First-principles data

r2SCAN+rVV10 gives perovskite-structured LaLuO3 (P21/c film in (111) orientation, strained -2% along both in-plane directions, a ≤ b ≤ c in the pseudocubic basis) (remark: not checked against measurements) a lattice constant a of 4.093 Å, a lattice constant b of 4.142 Å, a lattice constant c of 4.142 Å, a volume per formula unit of 70.13 Å³, a mean bond angle at the anions that join octahedra of 143.1 degrees and a largest deviation of a cell angle from 90° of 2.1 degrees.
r²SCAN gives Al0.67Sc0.33N in the zinc blende structure with zinc occupying 2.08% of the cation sites and oxygen 2.08% of the anion sites (cell and ions relaxed to zero stress, single Al31Sc16ZnN47O SQS cell) (remark: not checked against measurements) a lattice constant a of 4.540 Å.
r2SCAN+rVV10 gives layered hexagonal GaN co-doped with 4.17 cat% Be and 4.17 cat% Ge, held flat (cell and ions relaxed to zero stress, single Ga44Be2Ge2N48 SQS cell) (remark: not checked against measurements) a lattice constant a of 3.275 Å and a lattice constant c of 4.734 Å.
r²SCAN predicts that layered hexagonal AlN co-doped with 4.17 cat% B and 4.17 cat% La, held flat (cell and ions relaxed to zero stress, single Al44B2La2N48 SQS cell) (remark: not checked against measurements) has a lattice constant a of 3.324 Å and a lattice constant c of 4.257 Å.
GGA-PBEsol gives Pca2₁ ZrO2 with 6.25% Sn on the cation sites ((111) film, εxx = εyy = 0%, single SQS cell (Zr30Sn2O64)) (remark: not checked against measurements) a lattice constant a of 5.266 Å, a lattice constant b of 5.045 Å and a lattice constant c of 5.070 Å.
DFT-LDA predicts that wz-ZnO with Ge and compensating vacancies on 2.08% and 2.08% of the cation lattice sites, respectively (cell and ions relaxed to zero stress, single Zn46GeO48 SQS cell) (remark: not checked against measurements) has a lattice constant a of 3.190 Å and a lattice constant c of 5.149 Å.
r²SCAN predicts that lithium and tantalum co-doped zinc blende GaN, 12.5 at.% Li and 12.5 at.% Ta on the cation sublattice (cell and ions relaxed to zero stress, single Ga36Li6Ta6N48 SQS cell) (remark: not checked against measurements) has a lattice constant a of 4.551 Å.
r2SCAN+rVV10 gives layered hexagonal (held flat) ZnO with Na on 16.7% of the cation sites and Ga on 16.7% of the cation sites (stress-free, one quasi-random Zn32Na8Ga8O48 cell) (remark: not checked against measurements) a lattice constant a of 3.472 Å and a lattice constant c of 4.384 Å.
GGA-PBEsol predicts that Al0.75Sc0.25N in the zinc blende structure with calcium occupying 4.17% of the cation sites and oxygen 4.17% of the anion sites (cell and ions relaxed to zero stress, single Al34Sc12Ca2N46O2 SQS cell) (remark: not checked against measurements) has a lattice constant a of 4.523 Å.
RPBE gives Sn (elemental tin) [I41/amd] (white-tin-type structure) a lattice constant a of 6.002 Å and a lattice constant c of 3.248 Å.
GGA-PBEsol predicts that lithium and zirconium co-doped zinc blende GaN, 12.5 at.% Li and 25 at.% Zr on the cation sublattice (cell and ions relaxed to zero stress, single Ga30Zr12Li6N48 SQS cell) (remark: not checked against measurements) has a lattice constant a of 4.629 Å.
HSE gives polar orthorhombic HfO2 (space group Pca2_1) with 6.25% of the cations replaced by Si and 6.25% by Ti (cell and ions relaxed to zero stress, single Hf28Si2Ti2O64 SQS cell) (remark: not checked against measurements; the polar phase is strongly distorted) a lattice constant a of 5.366 Å, a lattice constant b of 4.960 Å and a lattice constant c of 5.055 Å.
r2SCAN+rVV10 predicts that flat-held layered hexagonal Zn0.67Mg0.33O containing Se substituents on 8.33% of anion sites (cell and ions relaxed to zero stress, single Zn32Mg16O44Se4 SQS cell) (remark: not checked against measurements) has a lattice constant a of 3.512 Å and a lattice constant c of 4.488 Å.
r²SCAN predicts that zincblende BeO with 41.7% Mg cation substitution (cell and ions relaxed to zero stress, single Be28Mg20O48 SQS cell) (remark: not checked against measurements) has a lattice constant a of 4.117 Å.
r2SCAN+rVV10 gives zinc blende ZnS with Cd on 8.33% of the cation sites (stress-free, one quasi-random Zn44Cd4S48 cell) (remark: not checked against measurements) a lattice constant a of 5.408 Å.
GGA-PBEsol gives zinc and germanium co-doped zinc blende GaN, 16.7 at.% Zn and 16.7 at.% Ge on the cation sublattice (cell and ions relaxed to zero stress, single Ga32Zn8Ge8N48 SQS cell) (remark: not checked against measurements) a lattice constant a of 4.501 Å.
DFT-LDA predicts that layered hexagonal AlN co-doped with 12.5 cat% Ca and 12.5 cat% Sn, held flat (cell and ions relaxed to zero stress, single Al36Ca6Sn6N48 SQS cell) (remark: not checked against measurements) has a lattice constant a of 3.402 Å and a lattice constant c of 4.324 Å.
r2SCAN+rVV10 predicts that layered hexagonal (held flat) GaN with Mg on 16.7% of the cation sites and Hf on 16.7% of the cation sites (clamped to the wurtzite phase's (0001) plane at 0% biaxial strain, one quasi-random Ga32Mg8Hf8N48 cell) (remark: not checked against measurements) has a lattice constant a of 3.278 Å and a lattice constant c of 4.875 Å.
r2SCAN+rVV10 predicts that rutile TiO2 with 1 La for Ti and 1 V for Ti in 16 formula units (lowest arrangement found, stress-free, space group P1, the ideal rutile cell's axes a ≤ b) (remark: not checked against measurements; the rutile cell is partly reconstructed; the rutile cell can't hold a distortion that may lower it) has a lattice constant a of 4.630 Å, a lattice constant b of 4.633 Å, a lattice constant c of 3.007 Å, a volume per formula unit of 32.25 Å³ and a largest deviation of a cell angle from 90° of 1.2 degrees.
GGA-PBEsol gives rock salt Al0.67Sc0.33N with Hf on 4.17% of the cation sites and C on 4.17% of the anion sites (stress-free, one quasi-random Al30Sc16Hf2C2N46 cell) (remark: not checked against measurements) a lattice constant a of 4.245 Å.
GGA-PBEsol predicts that ScPtGa [Pnma] has a lattice constant a of 6.2665 Å, a lattice constant b of 4.3255 Å and a lattice constant c of 7.4889 Å. Experiment gives it a = 6.308, b = 4.334, c = 7.514 Å (Guinier powder XRD, on the paper's own axes).
GGA-PBEsol predicts that perovskite SrTiO3 with 4 Ba for Sr in 8 formula units (one quasi-random cell, (111) film at -2% biaxial strain, space group Cc, pseudocubic axes a ≤ b ≤ c) (remark: not checked against measurements; for one orientation of the dopants) has a lattice constant a of 3.903 Å, a lattice constant b of 3.903 Å, a lattice constant c of 3.905 Å, a volume per formula unit of 59.46 Å³, a mean bond angle at the anions that join octahedra of 175.3 degrees and a largest deviation of a cell angle from 90° of 1.2 degrees.
r2SCAN+rVV10 predicts that ZrO2 (polar orthorhombic Pca2₁) doped with Ho on 12.5% of the cation sublattice and charge-balanced by vacancies on 3.12% of O sites (cell and ions relaxed to zero stress, single Zr28Ho4O62 SQS cell) (remark: not checked against measurements; a more distorted form of the stress-free polar phase is lower) has a lattice constant a of 5.284 Å, a lattice constant b of 5.100 Å and a lattice constant c of 5.152 Å.
DFT-LDA predicts that ZrO2 (polar orthorhombic Pca2₁) doped with Gd on 12.5% of the cation sublattice and charge-balanced by vacancies on 3.12% of O sites ((001) film, εxx = εyy = +2%, single SQS cell (Zr28Gd4O62)) (remark: not checked against measurements; a more distorted form of the stress-free polar phase is lower) has a lattice constant a of 5.333 Å, a lattice constant b of 5.166 Å and a lattice constant c of 5.043 Å.